First-principles data

strontium nickel chromium oxide Sr4Ni2Cr2O11 (C2/m, monoclinic) by r²SCAN → volume 12.9 Å³ per atom
LiCuRuF6 (C2) by r²SCAN+rVV10 → volume 10.7 Å³ per atom
ordered Cs0.2Rb0.8Cl (Pmmn, orthorhombic) by r²SCAN+rVV10 → volume 37.2 Å³ per atom
intermetallic PrCo4Ni (P-6m2, hexagonal) by r²SCAN → volume 14.3 Å³ per atom
Na3Al2Sn2Bi (Cmc21) by r²SCAN+rVV10 → volume 26.9 Å³ per atom
strontium manganese arsenide SrMnAs2 (P4/nmm, tetragonal) by r²SCAN → volume 23.2 Å³ per atom
thorium ruthenium osmium boride Th2Ru3Os2B4 (Fmmm, orthorhombic) by r²SCAN → volume 14.2 Å³ per atom
dysprosium rhodium boride DyRh3B2 (P6/mmm, hexagonal) by PBE → volume 13.2 Å³ per atom
intermetallic LaMgSn (Pnma, orthorhombic) by r²SCAN → volume 28.4 Å³ per atom
zinc iron nitride Zn3FeN3 (Pm, monoclinic) by r²SCAN → volume 11.6 Å³ per atom
PaNS (P213, cubic), nonmagnetic calculation by r²SCAN+rVV10 → volume 18.2 Å³ per atom
intermetallic MnPt6Cu (Fm-3m, cubic) by r²SCAN → volume 14.7 Å³ per atom
beta-SrCN2 (R-3m) by HSE06 → volume 17.2 Å³ per atom [experimental value: volume 17.12 Å³/atom (293 K, diffraction)]
VLaO2N (P212121, orthorhombic) by r²SCAN → volume 11.9 Å³ per atom
lithium barium aluminum arsenide LiBaAlAs2 (I-4m2, tetragonal) by r²SCAN → volume 23.0 Å³ per atom
BaBOF3 (Cc, monoclinic) by r²SCAN → volume 12.7 Å³ per atom [experimental value: BaBOF3 (Pnma): volume 14.17 Å³/atom (diffraction)]
BaMoP2O8 (C2/m, monoclinic) by r²SCAN → volume 14.2 Å³ per atom [experimental value: volume 14.06 Å³/atom (diffraction)]
sodium lutetium sulfide NaLuS2 (C2/m, monoclinic) by r²SCAN → volume 21.2 Å³ per atom [experimental value: NaLuS2 (R-3m): volume 21.49 Å³/atom (293 K, diffraction)]
cesium aluminum sulfide CsAlS2 (I-42d, tetragonal) by PBE → volume 29.2 Å³ per atom
Be2(SO4)F2 (I-42d) by r²SCAN → volume 11.8 Å³ per atom
VMnGe (P-62m) by r²SCAN → volume 14.4 Å³ per atom
Ni3Se2S4 (P21/c) by r²SCAN → volume 18.4 Å³ per atom
ZrSe (P63/mmc) by r²SCAN → volume 20.0 Å³ per atom
chromium vanadium molybdenum oxide Cr2VMoO8 (Cm, monoclinic) by r²SCANh → volume 10.3 Å³ per atom